{"formula": "SrGaAl", "case": "(11-20) film, about 11 Å thick, with Sn for the outermost Al", "xc": "DFT (PBEsol)", "average nearest-neighbor distance [Å]": 2.810, "thickness excluding van der Waals radii [Å]": 9.251, "first-neighbor distance from a substitutional site to the film's host atoms [Å]": 2.597}
{"formula": "demicheleite-(Br) (BiSBr)", "xc": "r²SCAN+D3(BJ)", "lattice parameter a [Å]": 8.236, "lattice parameter b [Å]": 4.059, "cell parameter along the c axis [Å]": 9.857, "observed": "a = 8.02, b = 4.01, c = 9.7 Å (diffraction, on the paper's own axes)"}
{"formula": "ZrTi3O8", "sg": "Pm", "case": "neutral Ti vacancy (site 2 of 3), 24-atom cell, from the pure elements", "xc": "r2SCAN meta-GGA", "defect formation enthalpy ΔHf [eV]": 14.78}
{"formula": "HfZrN", "sg": "Pmn2₁", "case": "O(N), site fraction 1/8", "xc": "r2SCAN meta-GGA", "lattice parameter a [Å]": 3.257, "lattice parameter b [Å]": 5.521, "cell parameter along the c axis [Å]": 5.237, "mean dopant–neighbour distance over the 6 closest atoms [Å]": 2.277, "volume change per atom [%]": -0.242}
{"formula": "Fe6CoNiB8", "sg": "C2", "xc": "DFT (PBEsol)", "mean interatomic distance between nickel and its 7 nearest neighbouring atoms [Å]": 2.129, "mean interatomic distance between cobalt and its 7 nearest neighbouring atoms [Å]": 2.095}
{"formula": "PtCu₄ (001)", "sg": "Immm", "case": "film thickness 19.5 Å", "xc": "DFT (PBEsol)", "average nearest-neighbor distance [Å]": 2.503, "film thickness (nucleus to nucleus) [Å]": 18.09, "shortest interatomic contact [Å]": 2.477}
{"formula": "Al₂Cu", "sg": "P-3m1", "case": "Sn(Al), +2% biaxial strain in the (0001) plane (cubic {111}), 1 in 18 substituted", "xc": "DFT (PBE)", "remark": "doubtful: it includes the strain energy of another functional's geometry", "substitution energy E_sub [eV]": 0.84}
{"formula": "Al3PAs2", "sg": "P3m1", "xc": "SevenNet-l3i5 (machine-learned potential)", "mean atomic volume [Å³/atom]": 22.5}